Calculated properties

[SevenNet-0 (machine-learned potential)] Li2MgPb (P63/mmc, No. 194), +1.2% biaxial strain in the (10-10) plane: V/N = 22.9 Å^3/atom [expt.: unstrained Li2MgPb (Fm-3m): volume = 19.49 Å³/atom (diffraction)]
[PET-OMat-S (machine-learned potential)] AlGaInP3 (P3m1, No. 156), +1% biaxial strain in the (0001) plane: V/N = 23.0 Å^3/atom
[CHGNet 0.3.0 (machine-learned potential)] manganese (Im-3m, No. 229): V/N = 10.9 Å^3/atom [expt.: Mn (I-43m): volume = 12.21 Å³/atom (298 K, diffraction)]
[LDA] CoNi2Si6 (Immm), -1.5% biaxial strain in the (001) plane: V/N = 12.3 Å^3/atom
[PET-OMat-S (machine-learned potential)] C3Si2Sn (P63mc, No. 186): V/N = 12.4 Å^3/atom
[LDA] CdZnSeTe (Pmm2): V/N = 26.7 Å^3/atom
[PET-OMAD-S (machine-learned potential)] zinc-blende silver chloride, +3% uniaxial strain along [110]: V/N = 25.5 Å^3/atom [expt.: unstrained AgCl (Fm-3m): volume = 21.33 Å³/atom (diffraction)]
[PBE+D3(BJ)] HfSSe (P3m1, No. 156) (remark: doubtful): V/N = 22.9 Å^3/atom
[rev-vdW-DF2] HfMoSe4 (P-6m2, No. 187), at 6 GPa: V/N = 20.3 Å^3/atom
[PET-MAD-S 1.6 (machine-learned potential)] baddeleyite-type TiO2 (P21/c): V/N = 9.8 Å^3/atom [expt.: volume = 8.68 Å³/atom (diffraction)]
[r2SCAN] C2TiW (R-3m, No. 166): V/N = 10.2 Å^3/atom
[PBEsol] SrPbTi2O6 (P4/mmm), -3% biaxial strain in the (001) plane: V/N = 11.5 Å^3/atom